At the PBEsol level, PbO (space group Imm2) (under biaxial strain of -0.8% in the (001) plane) shows a mean atomic volume of 19.2 Å³/atom. Measurements on unstrained PbO (P4/nmm) find a volume of 19.88 Å³/atom (300 K, diffraction).
At the r2SCAN level, Ga₂AlBAs₄ (space group P-42m) shows a mean atomic volume of 20.3 Å³/atom.
At the r2SCAN+SOC level, Tl₂CdZnF₆ (space group P4/mmm) (under biaxial strain of +1.2% in the (001) plane) shows a mean atomic volume of 15.9 Å³/atom.
At the r2SCAN level, MgZnGe₂O₆ (space group C2/c) shows a mean atomic volume of 11.0 Å³/atom.
At the rev-vdW-DF2 level, 1T-PtS₂ (external pressure of 1.5 GPa) shows a mean atomic volume of 17.4 Å³/atom. In experiments on PtS2 (P-3m1) at ambient pressure, the volume is 18.26 Å³/atom (diffraction).
At the SevenNet-0 (machine-learned potential) level, Zn2BiSbO6 (space group R-3) shows a mean atomic volume of 13.5 Å³/atom.
At the PET-OMat-S (machine-learned potential) level, LuSH (space group P6₃/mmc) shows a mean atomic volume of 14.1 Å³/atom.
At the mBEEF level, BeCd₂Te₃ (space group P3m1) (under biaxial strain of +2.4% in the (0001) plane) shows a mean atomic volume of 31.9 Å³/atom.
At the optB88-vdW level, HfTiGe₂ (space group P2/m) shows a mean atomic volume of 17.8 Å³/atom.
At the r2SCAN level, TaP₄ (space group C2/c) shows a mean atomic volume of 17.3 Å³/atom.
According to PBEsol, CaRhP (space group I4₁md) has a mean atomic volume of 18.7 Å³/atom.
According to r2SCAN, Ra2LaFeO6 (space group Fm-3m) (remark: not the ground state) has a mean atomic volume of 15.2 Å³/atom.
According to PET-OMAD-S (machine-learned potential), sellaite (MgF₂) has a mean atomic volume of 11.0 Å³/atom. Measurements on it find a volume of 10.73 Å³/atom (diffraction).
At the LDA level, GaAlSSe₂ (space group Cc) (under biaxial strain of -1.5% in the (001) plane) shows a mean atomic volume of 22.1 Å³/atom.
According to HSE06, Al3NP2 (space group Imm2) (at 15 GPa) has a mean atomic volume of 14.8 Å³/atom.
According to r2SCAN, BaMgS₂O₈ (space group R-3) (under biaxial strain of -1.2% in the (10-10) plane) has a mean atomic volume of 12.5 Å³/atom.
According to MS1, BeMgZn₂S₄ (space group P-42m) (under biaxial strain of -1.5% in the (100) plane) has a mean atomic volume of 18.8 Å³/atom.
According to r2SCAN, RuPtAl2 (space group Pmmm) has a mean atomic volume of 13.7 Å³/atom.
At the r2SCAN+D4 level, N (space group Immm) (external pressure of 1.5 GPa) shows a mean atomic volume of 16.4 Å³/atom.
At the r2SCAN level, ScMnFe₄ (space group F-43m) shows a mean atomic volume of 14.0 Å³/atom.
According to r2SCAN, CaLaRhPt (space group Amm2) has a mean atomic volume of 23.3 Å³/atom.
At the optB86b-vdW level, MgZn₂O₃ (space group Immm) shows a mean atomic volume of 9.8 Å³/atom.
According to PBEsol, Co₂C (space group Pnnm) (under biaxial strain of -1.5% in the (001) plane) has a mean atomic volume of 8.6 Å³/atom. As measured, unstrained Co2C (Pnnm) has a volume of 9.38 Å³/atom (diffraction).
According to LDA, defect chalcopyrite ZnGa₂Se₄ (space group I-4) has a mean atomic volume of 22.7 Å³/atom.
According to vdW-DF2, IrPSe (space group P213) has a mean atomic volume of 18.5 Å³/atom.
According to PBEsol0, TiAuAl (space group F-43m) has a mean atomic volume of 18.0 Å³/atom.
According to SevenNet-l3i5 (machine-learned potential), Ti3Pd5 (space group P4/mmm) has a mean atomic volume of 15.7 Å³/atom.
At the PET-MAD-S 1.6 (machine-learned potential) level, Y₂CN₂O₂ (space group P6₃/mmc) shows a mean atomic volume of 13.9 Å³/atom.
At the LDA level, Mg₂CdZnTe₄ (space group P-4m2) shows a mean atomic volume of 31.1 Å³/atom.
At the MS-B86bl level, FeAsO₄ (space group I4₁md) (remark: doubtful) shows a mean atomic volume of 10.0 Å³/atom. Experimentally, FeAsO4 (P21/c) has a volume of 12.36 Å³/atom (diffraction).
According to HSE06, NaLa₂FeO₆ (space group R-3) has a mean atomic volume of 12.3 Å³/atom.
According to optPBE-vdW, Y2S3 (space group P-3m1) has a mean atomic volume of 25.9 Å³/atom. In experiments on Y2S3 (P21/m), the volume is 23.57 Å³/atom (293 K, diffraction).